First-principles data

DFT (PBEsol) run on CCuNSe (space group R3m), keeping the CuCNS lattice (remark: without LO-TO splitting) finished: highest Γ-point phonon frequency = 2251 cm⁻¹
DFT (PBEsol) run on GeSi3 (space group C2/m) (remark: without LO-TO splitting) finished: highest Γ-point phonon frequency = 499 cm⁻¹; vs experimental value: Si0.75Ge0.25 (diamond-type random alloy, Fd-3m): highest zone-centre phonon 502 cm⁻¹ (film, 300 K, Raman scattering)
MEAM (force field) run on gamma-AlTi (space group P4/mmm), (100) biaxial strain, ε = +1.2% (remark: without LO-TO splitting) finished: highest Γ-point phonon frequency = 375 cm⁻¹
PET-MAD-S 1.6 (machine-learned potential) run on N2ReZn (space group P6_3/mmc) (remark: doubtful: it relaxed to a cell whose proportions differ from the given one's by over 8%; without LO-TO splitting) finished: highest Γ-point phonon frequency = 660 cm⁻¹